Computed values

## cubic BaAu5 [F-43m]
r2SCAN results
density: 14.41 g/cm^3
⟨d_NN⟩: 2.987 Å
lattice constant a: 8.027 Å
average distance from the Ba site to its 16 nearest neighbors: 3.367 Å

## monoclinic Cu4Zr2Se3S3 [Cm], -1.5% (001) biaxial strain
PET-MAD-S 1.6 (machine-learned potential) results
elastic strain energy: 3.065 meV per atom
avg. in-plane stress (+ = tension): -1.629 GPa

## trigonal SiGe4C [P3m1], P = 6 GPa
vdW-DF3-opt2 results
atomic volume: 17.8 Å³/atom

## A15 Nb3Rh, -0.75% (001) biaxial strain
r2SCAN results
density: 9.388 g/cm^3
⟨d_NN⟩: 2.637 Å
shortest Nb–neighbor distance in the first coordination shell: 2.553 Å
longest Nb bond length in the first coordination shell: 3.155 Å
strain perpendicular to the (001) plane: 0.462 %

## monoclinic MgZn2CdS2Se2 [Pm]
PBEsol results
atomic volume: 22.9 Å³/atom

## IrPtSn4 [P4/mmm], -1.6% biaxial strain in the (001) plane
r2SCAN results
elastic strain energy: 4.402 meV per atom
avg. in-plane stress (+ = tension): -2.501 GPa

## In2GaAlN4 [I-4]
PBEsol results
hole conductivity effective mass (directional harmonic mean): 0.325 mₑ

## tetragonal BaCaSbF [P4/nmm]
r2SCAN results
remark: doubtful
hole conductivity effective mass (directional harmonic mean): 1.007 mₑ

## In7AlAs8 [F-43m]
r2SCAN results
calculated bandgap: 0.36 eV

## triclinic RbHgBiBr3Cl3 [P1]
PBEsol results
atomic volume: 35.8 Å³/atom

## B8 barium monoxide
WC results
remark: doubtful: it includes the strain energy of another functional's geometry
formation enthalpy: -2.55 eV/atom
observed: BaO (Fm-3m): formation enthalpy -556.7 kJ/mol

## hexagonal HfZr2 [P6/mmm], -1.5% (0001) biaxial strain
r2SCAN results
remark: without LO-TO splitting
top zone-centre optical mode: 169 cm-1

## monoclinic Zn3AsBr2Cl [Pm]
PBEsol results
electron effective mass m*: 0.18 mₑ

## HfSc3Ta4Ga4 [I4mm], -4.5% uniaxial strain along [100]
SevenNet-0 (machine-learned potential) results
elastic strain energy: 0.729 meV per atom
σ (uniaxial, tension positive): -1.891 GPa

## orthorhombic BiSbS2F2 [Pmn2_1]
r2SCAN+D3(BJ) results
density: 6.409 g/cm^3
⟨d_NN⟩: 2.430 Å
lattice constant a: 3.847 Å
lattice parameter b: 6.760 Å
c-axis lattice parameter: 8.626 Å
avg. distance from Bi to its 6 NNs: 2.608 Å

## cubic BeNbOsGa [F-43m]
LAK results
atomic volume: 14.4 Å³/atom

## trigonal HfTaPtSe6 [P3m1]
r2SCAN+rVV10 results
formation enthalpy: -0.94 eV/atom

## tetragonal LiFe2SiP [I4mm]
SevenNet-l3i5 (machine-learned potential) results
remark: without LO-TO splitting
top zone-centre optical mode: 433 cm-1

## cubic indium(III) arsenide (InAs) [Pa-3]
GFN1-xTB (tight binding) results
remark: without LO-TO splitting
top zone-centre optical mode: 236 cm-1
observed: InAs (F-43m): highest zone-centre phonon 216.3 cm⁻¹ (Raman line scan)

## cubic ZrRu2Si [Fm-3m], uniaxial strain ε = -3% along [001]
r2SCAN results
atomic volume: 14.5 Å³/atom

## monoclinic MgCd2ZnS2O2 [Pm]
PBE0-1/3 results
bulk modulus K: 88 GPa

## tetragonal Li2BaSbP [I4mm]
r2SCAN results
remark: doubtful: the gap is so narrow that the bands may be inverted
hole conductivity effective mass (directional harmonic mean): 0.380 mₑ

## monoclinic MgAgAl4 [C2/m], +0.8% (001) biaxial strain
HSE06 results
lowest Γ-point phonon frequency excluding acoustic modes (imaginary reported as negative): 75.40 cm-1

## monoclinic ordered Mo0.5W0.5Au5 [C2/m]
HSE06 results
DOS within ~0.4 eV of E_F: 0.311 states/eV per atom
spin polarization near E_F: 14.25 %
maximum local spin moment: 3.019 μB